First-principles data

Formula, Symmetry, System, Functional, Calculated lowest direct bandgap [eV], measured
CaSe2, I4/mmm, uniaxial [001] strain of +3%, HSE06@PBE, 1.130, -
Sc2Ge2Te5, P-3m1, -0.8% biaxial strain in the (0001) plane, LDA (VWN), 0.807, -
HfPtS4, P2/m, +3% uniaxial strain along [100], LDA, 0.822, -
zinc-blende LiF, F-43m, -, B3LYP, 10.43, "LiF (Fm-3m): band gap = 13.7 eV (single crystal, optical absorption)"
KInSe2, I-42d, (001)-plane biaxial strain: +2%, HSE06@PBE, 1.958, "KInSe2 (C2/c): band gap = 2.71 eV (film, UV/visible spectroscopy)"
NaBiTi2O6, R3, -, GGA-PBE, 2.865, "Bi0.5Na0.5TiO3 (rhombohedral perovskite, R3c): band gap = 3.3 eV"
ZnSnO3, C2/m, -, PBE0@PBE, 3.339, "ZnSnO3 (R-3): optical gap = 3.7 eV (at an unstated temperature, by optical absorption)"
HgZnS2, P3m1, -, B3LYP, 1.679, -
Pb2ZrSnO6, I4/m, at p = 16 GPa, GGA-PBEsol, 2.279, -
wurtzite GaP, -, (0001)-plane biaxial strain: -1%, HSE06@PBE, 2.215, "GaP (P63mc): band gap = 2.19 eV (nanostructure, film, 10 K, photoluminescence excitation)"
HfSiN2O, Cm, at the lattice parameters of GeSiN2O, HSE06, 4.785, -
NaTlO, Pnma, at p = 8 GPa, r²SCAN, 1.739, -
Ba2ZnTeO6, Fm-3m, "+2% equibiaxial strain in (001), other strain components zero", HSE06@PBE, 2.055, -
HfZr2TiO8, Pm, "+3% biaxial strain in the (001) plane, other dimensions held", GGA-PBE, 3.113, -
CdHgSe2, P3m1, -1% biaxial strain in the (0001) plane, HSE06, 0.589, -
Li2BiVO6, R3, at the lattice parameters of Li2BiNbO6, GGA-PBE, 1.366, -
BaK2S2, P-3m1, -, GW (G₀W₀@PBE), 4.324, -
SnSi5Ge6, C2, -, HSE06@PBE, 1.074, -
Cd3HgS2Se2, Pmm2, (100)-plane biaxial strain: -1.5%, PBE+D3(BJ), 0.387, -
thortveitite-type In2Ge2O7, C2/m, -, HSE06@PBE, 3.441, band gap = 4.43 eV
LaYAl2O6, I-42m, (001)-plane biaxial strain: +3%, HSE06@PBE, 5.673, -
KCuO, I4/mmm, -, HSE06, 2.984, -
BiTaO4, I41/amd, -3% uniaxial strain along [001], LDA, 3.294, "unstrained BiTaO4 (P-1): band gap = 2.77 eV (powder, UV-visible diffuse reflectance)"
In2SeS, R3m, -, PBEsol+D3(BJ), 0.469, -